Computed values

Task: estimate the r²SCAN result for La₂Mn₂O₃Te₂ (#139) (on the lattice of La2Mn2O3Se2).
Answer: lowest optical phonon at the zone centre (negative if imaginary) 80.20 cm⁻¹

Q: What does GGA-PBEsol give for Sn₃C₂Ge (#44)?
A: The transverse speed of sound in a polycrystal is 2.902 km/s and the elastic Debye temperature is 357.2 K.

Task: estimate the GGA-PBEsol result for Ba₃InO (#221).
Answer: Poisson's ratio (Hill average) 0.293, longitudinal speed of sound in a polycrystal 3.248 km/s, transverse speed of sound in a polycrystal 1.758 km/s and elastic Debye temperature 184.4 K

Task: estimate the r2SCAN+D3(BJ) result for In₂Ga₂STe₃ (#156) (+3% biaxial strain in the (0001) plane).
Answer: volume 31.9 Å³ per atom

Q: What does r2SCAN+rVV10 give for CoGaAl₂ (#63)?
A: The density of states within about 0.2 eV of the Fermi level is 0.363 states/eV per atom.

Task: estimate the HSE result for Sn₂Pb₂S₃Se (#8).
Answer: calculated band gap 0.48 eV

Q: What does WC give for Ba₂CaZn₃O₃S₃ (#146)?
A: The calculated band gap is 2.28 eV.

Task: estimate the HSE result for Mg4Te3S (Cm).
Answer: density 3.472 g/cm³, mean distance to the nearest neighbour 2.629 Å, lattice constant a 16.30 Å, lattice constant b 4.440 Å, lattice constant c 7.670 Å and β of the conventional cell 118.1 °

Q: What does optB88-vdW give for CaWS₄ (#88)?
A: The calculated band gap is 0.80 eV.

Q: What does LDA give for LaMgPd₂Zn (#119)?
A: The density of states within about 0.2 eV of the Fermi level is 0.491 states/eV per atom.

Task: estimate the r²SCAN result for CdZnSe2 (Pmc21).
Answer: calculated smallest direct gap 1.362 eV
When CdZnSe2 (alloy, F-43m) is measured, the band gap is 2.1 eV (experimental value quoted from Adachi's 2009 compilation).

Task: estimate the r²SCAN result for Al₇As₅Sb₂ (#160) (at 6 GPa).
Answer: lowest optical phonon at the zone centre (negative if imaginary) 34.24 cm⁻¹

Q: What does HSE give for BeCu₂SnTe₄ (#82)?
A: The energy of formation is -0.32 eV per atom.

Task: estimate the HISS result for copper indium oxide (#166) (on the lattice of CuTlO2) (remark: without LO-TO splitting).
Answer: top optical phonon 638 cm⁻¹
In experiments on unstrained CuInO2 (3-layer polytype, R-3m), the highest zone-centre phonon is 678 cm⁻¹ (powder, Raman).

Task: estimate the PET-OMAD-S (machine-learned potential) result for CdZn₂HgSeTe₃ (#8).
Answer: energy of formation -0.36 eV per atom

Q: What does r2SCAN0 give for chalcopyrite zinc silicon nitride (+1% biaxial strain in the (110) plane)?
A: The calculated band gap is 5.67 eV.

Task: estimate the GGA-PBEsol result for Mg₅ZrPd₃Zn₃ (#44).
Answer: density of states within about 0.4 eV of the Fermi level 0.433 states/eV per atom

Q: What does HSEsol give for Al₇P₂As₃Sb₂ (#160)?
A: The calculated band gap is 0.95 eV.

Q: What does OFR2 give for Ag₂Pd₃Sn₂ (#160) (on the lattice of Mg2Pd3Sn2)?
A: The calculated band gap is 0.00 eV.

Q: What does GGA-PBEsol give for YbCd2Sb2 (P-3m1)?
A: The volume is 27.3 Å³ per atom.

Task: estimate the WC result for AlB2-type manganese diboride (#191).
Answer: density of states within about 0.4 eV of the Fermi level 0.268 states/eV per atom and largest spin moment on one atom 2.387 μB
In the lab, it shows an ordered moment of 2.6 μB (powder, for Mn, neutron diffraction).

Task: estimate the r²SCAN result for Au₂Al₂Se₃S (#1).
Answer: mean electron mass 0.42 electron masses

Q: What does MACE-MPA-0 (machine-learned potential) give for NiCuAl₂ (#119) (remark: without LO-TO splitting)?
A: The top optical phonon is 372 cm⁻¹.

Q: What does SCAN+rVV10 give for MoNiRu (P-6m2)?
A: The calculated band gap is 0.00 eV.

Task: estimate the r²SCAN result for WRu4Al3 (I4/mmm) (-2.25% uniaxial strain along [100]).
Answer: volume 13.5 Å³ per atom

Q: What does GGA-PBEsol give for Ca₂PdCuAl₄ (#38)?
A: The energy of formation is -0.51 eV per atom.

Q: What does PET-OMat-S+D3(BJ) (machine-learned potential) give for MgCd6Se6Te (R3m)?
A: The lowest optical phonon at the zone centre (negative if imaginary) is 16.75 cm⁻¹.

Q: What does GGA-PBEsol give for Cd₅S₂Se₃ (#119)?
A: The volume is 26.7 Å³ per atom.

Task: estimate the vdW-DF-cx result for VAu7 (Fm-3m).
Answer: volume 17.3 Å³ per atom

Q: What does optB86b-vdW give for YHfPtPd (#216)?
A: The density of states within about 0.2 eV of the Fermi level is 0.816 states/eV per atom and the mean Fermi velocity is 4.753 10⁵ m/s.

Q: What does GGA-PBEsol give for YGaAl₂N₄ (#111)?
A: The calculated band gap is 1.82 eV.

Q: What does PET-OMat-S (machine-learned potential) give for MgPbSnS3 (P3m1)?
A: The energy of formation is -0.75 eV per atom.